First-principles data

Crystal & Symmetry & Case & Method & Remark & Formation energy [eV per atom] & observed \\
\hline
TiNbGe4 & F222 & - & MACE-MPA-0 (machine-learned potential) & - & -0.41 & - \\
HfZrCl8 & P-1 & - & SevenNet-0+D3(BJ) (machine-learned potential) & - & -1.99 & - \\
TiNiCd & P$\bar{6}$2m & - & DFT-LDA & doubtful: it includes the strain energy of another functional's geometry & -0.11 & - \\
CsNiCl3-type cesium cadmium tribromide & - & - & PET-OMat-S (machine-learned potential) & - & -1.41 & formation enthalpy = -743 kJ/mol (powder, 298.1 K, solution calorimetry) \\
W$_2$Se$_3$Te & Pmn2$_1$ & - & rev-vdW-DF2 & - & -0.41 & - \\
MgCdHf2Re4Fe4 & P1 & - & rev-vdW-DF2 & doubtful: it includes the strain energy of another functional's geometry & -0.06 & - \\
Pt$_2$Al$_3$ & P$\bar{3}$m1 & - & DFT-LDA & doubtful: it includes the strain energy of another functional's geometry & -1.01 & formation enthalpy = -475 kJ/mol (quoted from the de Boer and Pretorius compilations) \\
Na$_3$LiI$_4$ & R$\bar{3}$m & - & GGA-PBE & - & -1.35 & - \\
ZrHfO$_4$ & I4$_1$/a & - & rSCAN & doubtful: it includes the strain energy of another functional's geometry & -3.84 & - \\
beta-trisilicon tetranitride & P6$_3$/m & - & DFT-LDA & doubtful: it includes the strain energy of another functional's geometry & -1.62 & formation enthalpy = -828 kJ/mol, or -1.226 eV/atom (powder, 298.15 K, fluorine combustion calorimetry) \\
NbW$_3$TeS$_3$Se$_4$ & - & two-dimensional (2D) nanosheet & SevenNet-l3i5 (machine-learned potential) & - & -0.65 & - \\
TiWRuCu & P4mm & - & GGA-PBEsol & - & 0.04 & - \\
NiZnS$_4$ & P2$_1$/c & - & MACE-MPA-0 (machine-learned potential) & - & -0.29 & - \\
In2Te5 & I4/m & - & r²SCAN & doubtful: it includes the strain energy of another functional's geometry & -0.31 & In2Te5 (phase not stated): formation enthalpy = -175.3 kJ/mol, or -0.2596 eV/atom (298.15 K) \\
Hf$_8$C$_5$ & R$\bar{3}$m & - & DFT-LDA & - & -0.84 & - \\
In$_3$GaN$_4$ & Pm & - & r²SCAN & doubtful: it includes the strain energy of another functional's geometry & -0.20 & - \\
LiInAg$_6$O$_4$ & R$\bar{3}$m & - & r²SCAN & - & -0.39 & - \\
TiAl$_2$ & Cmmm & - & SevenNet-l3i5 (machine-learned potential) & - & -0.47 & - \\
In$_4$GaSb$_5$ & Imm2 & - & PET-MAD-S 1.6 (machine-learned potential) & - & -0.23 & - \\
Al3GaP2As2 & Pm & - & DFT-LDA & - & -0.48 & - \\
ZrTiSi$_4$ & F222 & - & GGA-PBEsol & doubtful: it includes the strain energy of another functional's geometry & -0.63 & - \\
HfZrN$_2$ & Pmmn & - & GGA-PBE & doubtful: it includes the strain energy of another functional's geometry & -1.72 & - \\
Hg2SiO4 & Fddd & - & MACE-MPA-0+D3(BJ) (machine-learned potential) & - & -1.54 & - \\
W$_3$Fe$_3$Ge$_2$ & Pmmm & - & SevenNet-0 (machine-learned potential) & doubtful: it relaxed to a cell whose proportions differ from the given one's by over 8% & 0.01 & - \\
ZrTiH2 & Pm & - & vdW-DF-cx & - & -0.45 & - \\
Nb$_6$PtAu & Pm$\bar{3}$ & - & PET-OMAD-S (machine-learned potential) & - & -0.29 & - \\
Ti$_2$Sn$_2$TeS$_3$Se$_4$ & - & two-dimensional (2D) nanosheet & GGA-PBE & - & -0.67 & - \\
Mg$_4$GeSiO$_8$ & Ima2 & - & DFT-LDA & doubtful: it includes the strain energy of another functional's geometry & -2.76 & - \\
Mo$_3$CoB$_3$ & Cmcm & - & AM05 & doubtful: it includes the strain energy of another functional's geometry & -0.60 & - \\
InAlAsSb & R3m & - & MACE-MPA-0 (machine-learned potential) & - & -0.18 & - \\
epsilon-InSe & P-6m2 & - & DFT-LDA & doubtful: it includes the strain energy of another functional's geometry & -0.47 & InSe (R3m): formation enthalpy = -118 kJ/mol (powder, 298 K, standard enthalpy from Barin's thermochemical tables) \\
Mg$_4$ZnCdO$_6$ & Cm & - & SevenNet-l3i5 (machine-learned potential) & - & -2.16 & - \\